Simulation summary

| crystal | symmetry | system | experiment | theory | remark | result |
|---|---|---|---|---|---|---|
| Pb₃ZrTi₂O₉ | Pm | - | - | HSE | - | theoretical bandgap 3.32 eV |
| CoNi₂Si₆(1 0 0) slab | Immm | 3.8 Å film | - | r²SCAN | - | electron work function 4.71 eV |
| ordered AlAs₀.₂₅P₀.₇₅ | P-43m | - | - | LAK | - | K0 86 GPa |
| AgCu₂Sn | P2₁/m | - | - | RPBE | - | mean density of states in a window of roughly ±0.4 eV centred on EF 0.243 states/eV per atom |
| orthorhombic LiGaSe₂ | - | I replacing Se (site 1 of 2), 1 in 16 | - | GGA-PBEsol | - | net spin magnetisation per cell 0.926 μB; largest local spin magnetic moment μ_spin 0.176 μB |
| ordered SnS₁.₇₅Se₀.₂₅ | Cm | - | - | MACE-MPA-0+D3(BJ) (machine-learned potential) | - | E_f -0.53 eV atom⁻¹ |
| CoAuAs2S2 | P21 | (100) surface, 5.9 Å film | - | GGA-PBE | - | surface formation energy 0.41 J/m2 |
| TiTaAlC | P-3m1 | Zn replacing Al, 1 in 8 | - | GGA-PBE | - | substitution energy 0.66 eV |
| ZrTaC₂(1 1 0) slab | P4/mmm | 6.9 Å film | - | MACE-MPA-0 (machine-learned potential) | - | surface formation energy 1.98 J/m2 |
| In2GaSe3 | Cm | - | - | PBE+D3(BJ) | - | volume 27.8 Å^3/atom |
| GaAlO3 | Cm | - | - | PW91 | - | E_f -2.44 eV atom⁻¹ |
| LiGaS₂ | P-3m1 | - | - | GGA-PBEsol | - | mean electronic dielectric constant ε∞ 7.475; polarization-averaged long-wavelength refractive index 2.734 |
| Fe₃Ni₂(1 1 0) slab | C2/m | 7.5 Å film | - | GGA-PBE | doubtful: it includes the strain energy of another functional's geometry | surface formation energy 2.76 J/m2 |
| ordered Hg₀.₂₅Zn₀.₇₅S | P3m1 | - | - | GGA-PBEsol | - | lattice parameter a 3.861 Å; lattice parameter c 25.61 Å |
| TiGeO₄ | Cmmm | Pd replacing Ge, 1 in 4 | - | GGA-PBEsol | - | substitution energy 3.92 eV |
| ThSiO4 | I41/amd | (110) surface, 5.0 Å film | - | r²SCAN+SOC | - | theoretical smallest direct gap 4.348 eV |
| VO₂(B) | C2/m | - | volume = 11.42 Å³/atom (diffraction) | PET-OMat-S (machine-learned potential) | - | volume 12.0 Å^3/atom |
| SnSeS | Imma | (110) surface, 8.0 Å film | SnSeS (alloy, P-3m1): band gap = 1.59 eV (nanostructure, diffuse reflectance) | revPBE+D3(BJ) | - | theoretical bandgap 0.79 eV |
| RuIrGaAl(1 1 0) slab | P4mm | 8.5 Å film | - | PET-OMat-S (machine-learned potential) | - | surface formation energy 1.82 J/m2 |
| Y₂Sc₃AlN₆ | C2/m | neutral missing Sc atom (site 2 of 2), 36-atom cell, from the pure elements | - | GGA-PBE | - | defect formation energy 8.87 eV |
| Mg₂CdZnO₄ | Cm | - | - | WC | - | electron effective mass m* 0.21 m_0 |
| SnS₂ | - | neutral S-on-Sn antisite defect in a sheet, 36-atom cell | - | AM05 | - | ionization energy 6.58 eV |
| MgCu2-type ZrW₂ | - | Sc replacing Zr, 25% Sc | - | r²SCAN | - | mean density of states in a window of roughly ±0.4 eV centred on EF 0.551 states/eV per atom |
| Fe₄Ni | I4/m | - | - | r²SCAN+rVV10 | - | mean density of states in a window of roughly ±0.2 eV centred on EF 0.622 states/eV per atom; electron spin polarization in an energy window around EF -56.68 %; largest local spin magnetic moment μ_spin 2.877 μB |
| PtNiGe | Pmmn | Cu substituting for Ni, 8.33% Cu | - | GGA-PBEsol | - | mean density of states in a window of roughly ±0.4 eV centred on EF 0.453 states/eV per atom |
| TiO₂-B | - | - | TiO2 (phase not stated): formation enthalpy = -944.7 kJ/mol (298 K) | GGA-PBEsol | doubtful: it includes the strain energy of another functional's geometry | E_f -3.10 eV atom⁻¹ |
| ordered W₀.₅Mo₀.₅(1 0 0) slab | Cmmm | 9.5 Å film | - | GGA-PBEsol | doubtful: it includes the strain energy of another functional's geometry | surface formation energy 4.01 J/m2 |
| Sb₈SeSTe₁₀ | P-1 | - | - | PBE+D3(BJ) | - | mean separation ⟨d⟩ between sulfur and its 6 closest neighbors 2.973 Å |
| ordered PbS₀.₅Se₀.₅ | R-3m | - | - | GGA-PBE | - | E_f -0.55 eV atom⁻¹ |
| InVP₂Br₂ | P-6m2 | Si replacing P, 25% Si | - | PBE+D3(BJ) | - | lattice parameter a 3.671 Å; lattice parameter c 11.73 Å; mean dopant–neighbour distance over the 4 closest atoms 2.464 Å; relative change in mean atomic volume -0.052 % |
| Ag | - | slab model of the (001) surface, about 10 Å thick, with Fe for the outermost Ag | - | GGA-PBE | - | electron work function 4.10 eV |
| Si₄GeC₃ | P-43m | neutral Si-on-C antisite defect, 32-atom cell | - | r²SCAN | doubtful | mean density of states in a window of roughly ±0.4 eV centred on EF 0.084 states/eV per atom |